Simulation summary

## hafnium zirconium niobium silicide HfZrNb2Si4 (#47)
PET-MAD-S 1.6 (machine-learned potential) results
remark: without LO-TO splitting
highest zone-center phonon: 360 cm-1

## tin zirconium titanium oxide Sn2ZrTiO6 (#225)
SevenNet-0 (machine-learned potential) results
remark: without LO-TO splitting
highest zone-center phonon: 826 cm-1

## Cd2SSe (P3m1), +2.25% biaxial strain in the (0001) plane
PBE+D4 results
remark: without LO-TO splitting
highest zone-center phonon: 253 cm-1

## RbAgCl2 (P-3m1)
GGA-PBE results
remark: without LO-TO splitting
highest zone-center phonon: 167 cm-1

## TiSi2O6 (C222), -2.4% uniaxial strain along [010]
GGA-PBE results
remark: without LO-TO splitting
highest zone-center phonon: 1131 cm-1

## magnesium lutetium tantalum oxide Mg2LuTaO6 (#123)
SevenNet-l3i5 (machine-learned potential) results
remark: without LO-TO splitting
highest zone-center phonon: 820 cm-1

## CdO (Fm-3m), at 3 GPa
TPSS results
remark: without LO-TO splitting
highest zone-center phonon: 279 cm-1
expt.: CdO (rocksalt, Fm-3m) at ambient pressure: highest zone-centre phonon 262 cm⁻¹ (infrared measurements)

## NiAs-type NiS, +2% uniaxial strain along [1-100]
SevenNet-l3i5 (machine-learned potential) results
remark: without LO-TO splitting
highest zone-center phonon: 299 cm-1
expt.: unstrained NiS (R3m): highest zone-centre phonon 370 cm⁻¹ (Raman)

## Cd2HgS2Se (#156)
Stillinger-Weber (force field) results
remark: without LO-TO splitting
highest zone-center phonon: 359 cm-1

## lead hafnium tin oxide Pb2HfSnO6 (#123)
MACE-MPA-0 (machine-learned potential) results
remark: without LO-TO splitting
highest zone-center phonon: 753 cm-1

## ordered Hf0.6Zr0.4S2 (#164)
MACE-MPA-0+D3(BJ) (machine-learned potential) results
remark: without LO-TO splitting
highest zone-center phonon: 331 cm-1

## rock-salt YBi (Fm-3m)
LDA results
remark: without LO-TO splitting
highest zone-center phonon: 152 cm-1

## hcp Al
GGA-PBE results
remark: without LO-TO splitting
highest zone-center phonon: 310 cm-1

## 3R-MoS2 (#160), at 6 GPa
GFN1-xTB (tight binding) results
remark: without LO-TO splitting
highest zone-center phonon: 423 cm-1
expt.: MoS2 (P63/mmc) at ambient pressure: highest zone-centre phonon 470 cm⁻¹ (300 K, infrared reflectivity)

## GaAlNP (#156), +1% uniaxial strain along [0001]
LDA results
remark: without LO-TO splitting
highest zone-center phonon: 548 cm-1

## HfTiSi2O8 (Immm)
r²SCAN results
remark: without LO-TO splitting
highest zone-center phonon: 892 cm-1